DFT results

crystal	symmetry	system	theory	result	experiment
rock-salt TbN	-	-	DFT-r2SCAN	density 9.59 g/cc; energy above the lowest-energy combination of other phases -324 meV atom⁻¹	density 9.567 g/cm³ (NaCl type)
triclinic Ag2Hg(CN)4	P1	-	r2SCAN+rVV10	net magnetization 0.00 Bohr magnetons per atom	-
SnMo6Se2S6	R-3	-	DFT-r2SCAN	volume per atom 19.5 Å^3/atom	-
Th(BH4)4	I-42m	-	r2SCAN+rVV10	volume per atom 7.2 Å^3/atom	-
monoclinic lanthanum silver bismuth telluride LaAg2BiTe4	P2/m	-	r2SCAN+rVV10	enthalpy of formation -0.63 eV atom⁻¹	-
defect chalcopyrite HgIn2Te4	-	-	DFT-HSE06	calculated band gap 1.30 eV	band gap 0.86 eV
orthorhombic hafnium tantalum osmium boride HfTa2Os2B2	Cmmm	-	DFT-r2SCAN	bulk modulus B0 287 GPa	-
LiMnS2	C2/m	-	DFT-r2SCAN	volume per atom 16.2 Å^3/atom	-
rhombohedral magnesium cadmium tungsten nitride MgCdW3N6	R3	-	DFT-PBE	enthalpy of formation -0.30 eV atom⁻¹	-
H30Si14C6O25	R-3	-	DFT-r2SCAN	volume per atom 15.4 Å^3/atom	-
tetragonal sodium magnesium arsenide NaMgAs	P4/nmm	-	rev-vdW-DF2	volume per atom 22.9 Å^3/atom	volume 23.26 Å³/atom (diffraction)
hexagonal Y-Pd-Pt-Al compound Y3Pd2PtAl3	P-62m	non-spin-polarized	DFT-r2SCAN	G 38 GPa; Young modulus 102 GPa	-
monoclinic Eu(OH)2Br	P21/m	-	the free ion's multiplets	effective magnetic moment of the free f ion at 300 K 3.1 μB	-
tetragonal Dy2O2Te	I4/mmm	-	DFT-PBE	volume per atom 19.4 Å^3/atom	volume 19.09 Å³/atom (diffraction)
hexagonal LiMnBO3	P-6	-	DFT-r2SCAN	enthalpy of formation -2.35 eV atom⁻¹	-
cubic Li-Rh-Bi compound LiRhBi	F-43m	-	DFT-r2SCAN	enthalpy of formation -0.25 eV atom⁻¹	-
trigonal Gd2CF2	P-3m1	-	DFT-r2SCAN	calculated band gap 1.37 eV	-
trigonal PbTiTeO6	P312	-	DFT-r2SCAN	enthalpy of formation -1.93 eV atom⁻¹	-
triclinic Mg3Si2S7	P1	-	HSEsol	net magnetization 0.00 Bohr magnetons per atom	-
LuNbB4	P6/mmm	-	DFT-r2SCAN	density 8.63 g/cc; cohesive energy of the solid 6.79 eV atom⁻¹; DOS at the Fermi level 0.16 per eV per atom	-
tetragonal BaInSiF	P4/nmm	-	DFT-HSE06	enthalpy of formation -1.62 eV atom⁻¹	-
orthorhombic ordered Mg0.5Cd0.5S	Pmc21	-	r2SCANh	net magnetization 0.00 Bohr magnetons per atom	-
tetragonal KHS	P4/nmm	-	DFT-r2SCAN	volume per atom 22.5 Å^3/atom	-
tetragonal MgIn2Po4	I-42m	-	r2SCAN+rVV10	volume per atom 37.7 Å^3/atom	-
rhombohedral rubidium lead fluoride RbPbF3	R3c	-	DFT-PBEsol	net magnetization 0.00 Bohr magnetons per atom	-
tetragonal NaBaSeF	P4/nmm	-	DFT-r2SCAN	volume per atom 24.3 Å^3/atom	-
LiCrTiO4	P4122	-	r2SCAN+U	density 3.94 g/cc; energy above the lowest-energy combination of other phases -10 meV atom⁻¹	-
orthorhombic strontium manganese oxide SrMn2O4	C2221	double counting: following, kelvin: 600	PBEsol+DMFT at 600 K	percentage of magnetic-ion-derived states at the poorer edge of the DMFT gap Eg, reported as 0 if Eg is zero or set by a wide band 66 %	-
tetragonal strontium niobium molybdenum oxide Sr2NbMoO6	I4/m	-	r2SCAN+U	site magnetic moment (max.) 1.62 μB; spontaneous magnetization 0.00 T; FM stabilisation energy against the most favourable competing order -62 meV per magnetic atom	-
Rb2Mn5Te6	Imm2	-	DFT-PBE	density 4.54 g/cc; energy above the lowest-energy combination of other phases 32 meV atom⁻¹; cohesive energy of the solid 3.17 eV atom⁻¹	-
NaEuBO3	C2/m	-	DFT-r2SCAN	net magnetization 1.17 Bohr magnetons per atom	-
monoclinic Cs3AsS3	P21/c	-	a learned potential, on a structure that the potential relaxed and DFT didn't	equilibrium volume V0 from ML force field relaxation only (no DFT relaxation) 36.12 Å^3/atom; MLFF formation energy E_form of the MLFF-optimised structure without DFT re-optimisation -1.104 eV atom⁻¹; MLIP energy above competing phases (MLIP-relaxed structure, no DFT relaxation) 32 meV atom⁻¹	-